At the r2SCAN meta-GGA level, LiMnN (P4<sub>2</sub>/mmc) shows a largest atomic moment of 3.60 μB, a magnetisation of 0.00 T and a lead of parallel spins over the best other order of -650 meV per magnetic atom.
At the r2SCAN meta-GGA level, V2SF2 (R3m) shows a largest atomic moment of 2.18 μB, a magnetisation of 0.00 T and a lead of parallel spins over the best other order of -152 meV per magnetic atom.
According to r2SCAN+U, FeAsO4 (Imma) has a largest atomic moment of 3.99 μB, a magnetisation of 0.00 T and a lead of parallel spins over the best other order of -39 meV per magnetic atom. Measurements on FeAsO4 (P21/c) find an ordered moment of 4.01 μB (for Fe, 4.2 K, time-of-flight neutron powder diffraction).
According to r2SCAN+rVV10, Ni2Mn3V3O12 (P1) has a largest atomic moment of 3.73 μB, a magnetisation of 0.71 T, a size of the spin polarisation at Fermi level of 100 % and a lead of parallel spins over the best other order of -35 meV per magnetic atom.
At the r2SCAN+rVV10 level, Ag3FeCl6 (C2/m) shows a largest atomic moment of 3.91 μB, a magnetisation of 0.00 T and a lead of parallel spins over the best other order of -23 meV per magnetic atom.
At the r2SCAN meta-GGA level, NiSeS (P2<sub>1</sub>3) shows a largest atomic moment of 1.27 μB, a magnetisation of 0.00 T and a lead of parallel spins over the best other order of -109 meV per magnetic atom.
According to r2SCAN meta-GGA, CuSnO<sub>3</sub> (P-1) has a largest atomic moment of 0.67 μB, a magnetisation of 0.00 T and a lead of parallel spins over the best other order of -14 meV per magnetic atom.
According to DFT (PBE), NaCa<sub>4</sub>Sb<sub>3</sub> (I4/mcm) has a largest atomic moment of 0.05 μB, a magnetisation of 0.04 T, a size of the spin polarisation at Fermi level of 17 % and a lead of parallel spins over the best other order of 3.9 meV per magnetic atom.
At the r2SCAN meta-GGA level, Ba<sub>2</sub>AlRuO<sub>6</sub> (R-3m) shows a largest atomic moment of 1.38 μB, a magnetisation of 0.00 T and a lead of parallel spins over the best other order of -124 meV per magnetic atom.
According to r2SCAN+U, AgFeCrF<sub>7</sub> (Cc) has a largest atomic moment of 4.03 μB, a magnetisation of 0.00 T and a lead of parallel spins over the best other order of -48 meV per magnetic atom.
At the r2SCAN+U level, montroseite VO(OH) shows a largest atomic moment of 1.53 μB, a magnetisation of 0.66 T and a lead of parallel spins over the best other order of 4 meV per magnetic atom.
At the r2SCAN meta-GGA level, EuPaO<sub>4</sub> (I4<sub>1</sub>/amd) (remark: the magnetic order is undecided) shows a largest atomic moment of 5.98 μB, a magnetisation of 0.88 T and a lead of parallel spins over the best other order of 0.0 meV per magnetic atom.
At the DFT (PBE) level, ZrMnP (Pnma) shows a largest atomic moment of 1.96 μB, a magnetisation of 0.52 T, a size of the spin polarisation at Fermi level of 23 % and a lead of parallel spins over the best other order of 34 meV per magnetic atom. Experimentally, ZrMnP (Pnma) has a saturation moment per atom of 0.6333 μB (orthorhombic TiNiSi-type, single crystal, 50 K, magnetometry).
At the DFT (PBE) level, KFeS2 (C2/c) shows a largest atomic moment of 3.51 μB and a magnetisation of 0.52 T. Measurements on it find an ordered moment of 2.43 μB (powder, for Fe, neutron diffraction).
According to DFT (PBE), CrAsO<sub>3</sub> (Pnma) has a largest atomic moment of 2.35 μB, a magnetisation of 0.00 T and a lead of parallel spins over the best other order of -10 meV per magnetic atom.
At the r2SCAN+U level, Fe<sub>3</sub>CrO<sub>6</sub> (R3) shows a largest atomic moment of 3.92 μB, a magnetisation of 0.00 T and a lead of parallel spins over the best other order of -197 meV per magnetic atom.